Calculated properties

## AgAlS2 (space group P3m1, #156)
HSE06@PBE results
theoretical band gap: 2.9 eV
observed: AgAlS2 (I-42d): band gap 3.13 eV (single crystal, room-temperature gap)